Calculated properties

Tl<sub>2</sub>Te<sub>5</sub> [C2/m] by DFT (r2SCAN) → cell volume per atom 36 Å3/atom
UGe2 [Cmmm], +4.5% biaxial strain in the (100) plane by DFT-PBEsol → cell volume per atom 20 Å3/atom
BaMoS4 [I41/a] by optPBE-vdW → cell volume per atom 29 Å3/atom
Sr6Al2O [Fm-3m] by vdW-DF → cell volume per atom 34 Å3/atom
Ru<sub>5</sub>NiCu<sub>4</sub> [P3m1] by HSEsol (remark: doubtful) → cell volume per atom 13 Å3/atom
C8H8Br4 [P21/c] by r²SCAN+D3(BJ) → cell volume per atom 13 Å3/atom; vs lab value: volume 13.40 Å³/atom (173 K, diffraction)
Pt<sub>7</sub>In<sub>3</sub> [C2/m], -0.8% uniaxial deformation along [010] by DFT (r2SCAN) → cell volume per atom 17 Å3/atom
HfTi<sub>2</sub>N<sub>3</sub> [P2<sub>1</sub>/m] by DFT (r2SCAN) → cell volume per atom 10 Å3/atom
YCuS<sub>2</sub> [C2/m] by hybrid DFT (HSE06) → cell volume per atom 21 Å3/atom; vs lab value: YCuS2 (Pnma): volume 21.06 Å³/atom (diffraction)
Ti<sub>6</sub>Al<sub>2</sub>O [P-3m1], at 6 gigapascals by DFT (LDA) → cell volume per atom 14 Å3/atom
CdHg<sub>4</sub>Se<sub>3</sub>STe [C222<sub>1</sub>], biaxially strained by +2% in the (010) plane by hybrid DFT (HSE06) → cell volume per atom 30 Å3/atom
Ti<sub>4</sub>InC<sub>2</sub>O [P-6m2] by MACE-MPA-0 (machine-learned potential) → cell volume per atom 13 Å3/atom